DFT results

Q: What does GGA-PBEsol give for defect chalcopyrite ZnIn₂Te₄ (temperature: 300)?
A: The PBEsol phonon thermal conductivity in the c direction at 300 K from the Boltzmann transport equation is 2.51 W m-1 K-1.
In experiments on it, the thermal conductivity is 2.1 W/(m K) (300 K).